Calculated properties

## Ba2CdSbO6 (space group Fm-3m)
r2SCAN results
mean atomic volume: 14.9 A^3/atom

## orthorhombic CaB2C16 (space group Cmmm)
r2SCAN results
D_calc: 1.91 g cm⁻³
energy relative to the most stable decomposition products: 31 meV per atom
cohesive energy per atom: 7.26 eV/atom
total DOS at the Fermi energy: 0.00 per eV per atom

## wurtzite MgS, (21-30) slab
r2SCAN results
γ_surf: 0.66 J/m2

## tetragonal BeCl2 (space group P4_2/nmc)
r2SCAN+rVV10 results
mean atomic volume: 20.0 A^3/atom
experiment: BeCl2 (Ibam): volume 22.58 Å³/atom (diffraction)

## hexagonal MnSe (space group P6_3/mmc)
HSE06 results
computed smallest direct band-gap energy Eg,dir: 3.05 eV
D_calc: 4.58 g cm⁻³
experiment: MnSe (F-43m): band gap 3.4 eV (film); MnSe (Fm-3m): density 5.55 g/cm³ (288 K)

## tetragonal AgCuAl2Se4 (space group I-42m)
HSE06 results
computed smallest direct band-gap energy Eg,dir: 1.76 eV
D_calc: 4.83 g cm⁻³
energy relative to the most stable decomposition products: 34 meV per atom

## orthorhombic NaNi2O4 (space group Imma)
r2SCAN+U results
bulk modulus B0: 142 GPa

## tetragonal LiAgGa2S4 (space group I-4), (1 0 0) slab
r2SCAN+rVV10 results
γ_surf: 0.82 J/m2

## Mn3Co3Ge2P (space group P-62m)
r2SCAN results
bulk modulus B0: 163 GPa

## tetragonal Hf2ZnGe2As2 (space group P-4m2), spin-orbit: if heavy
the bands' velocities (r2SCAN, with PBEsol's spin-orbit correction) results
ħω_p (r²SCAN): 3.25 eV

## LiNd2HO3 (space group Immm)
r2SCAN results
heat of formation: -2.74 eV/atom

## CsW3Br3Cl4 (space group R3), (10-14) surface
r2SCAN results
remark: perhaps lowered by a distortion
γ_surf: 0.09 J/m2